## monoclinic InGaO₃ [C2/m, #12]
PET-OMat-S+D3(BJ) (machine-learned potential) results
mean atomic volume: 12.6 Å^3/atom
experiment: InGaO3 (P63/mmc): volume 11.42 Å³/atom (diffraction)